Simulation summary

KEuSiS4 [P2_1, #4]; PBE0; cell parameter a: 6.528 angstrom; unit cell dimension b: 6.682 angstrom; lattice parameter c: 8.672 angstrom; unit cell parameter beta: 106.88 degrees
B1 LiCl; AM05; speed of sound for longitudinal waves: 5.30 km s⁻¹; transverse sound velocity: 3.17 km s⁻¹; Debye temperature θD: 407 K; vs measured: longitudinal speed of sound 5.273 km/s (rock salt, 295 K, Hill average of measured single-crystal constants, ultrasonic pulse), transverse speed of sound 3.108 km/s (rock salt, 300 K, Hill average of single-crystal constants, ultrasonic pulse), Debye temperature 422 K (calorimetric, limit T to 0 K)
AsSeI [P2_1/c, #14], geometry from r2SCAN plus rVV10 nonlocal correlation; G0W0 from r2SCAN; calculated band gap: 2.27 eV
BaTi4O9 [Pmmn]; PBE0; optical permittivity ε_opt: 4.70
β-K2SO4-type Ba2SiO4; r2SCAN+D3; E_f: -3.32 eV per atom; vs measured: formation enthalpy -2287.8 kJ/mol (298 K)
hcp Hf; revPBE+D3; speed of sound for longitudinal waves: 3.76 km s⁻¹; transverse sound velocity: 2.10 km s⁻¹; Debye temperature θD: 250 K; vs measured: longitudinal speed of sound 3671 m/s, or 3.671 km/s, transverse speed of sound 2000 m/s, or 2 km/s (hcp), Debye temperature 252 K (hex)
tetragonal Fe2B [I4/mcm, #140]; AM05; V/N: 8.6 Å^3/atom; vs measured: volume 9.24 Å³/atom (diffraction)
spinel ZnCr2O4; B3LYP (remark: the highest polar mode's); νTO(Γ): 588 cm⁻¹